Calculations on Au$_{2}$In$_{3}$ (C2/m) with PBEsol+D3(BJ) (remark: doubtful: it includes the strain energy of another functional's geometry) yield a formation energy of -0.07 eV/atom.
With DFT-LDA, we obtain for HfZrNbS$_{6}$ (P3m1) (+1.2% shear strain between [1-100] and [11-20]) a density of states within about 0.2 eV of the Fermi level of 0.294 states/eV per atom.
Calculations on SrI$_{2}$ (strontium iodide) (Fm-3m) (+3% biaxial strain in the (001) plane) with DFT (PBE) yield a volume of 45.6 Å³/atom. In experiments on unstrained SrI2 (Pbca), the volume is 41.18 Å³/atom (diffraction).
With DFT (PBEsol), we obtain for Ag3Al5 (P4/mmm) (+1% biaxial strain in the (001) plane) a computed band gap of 0.00 eV.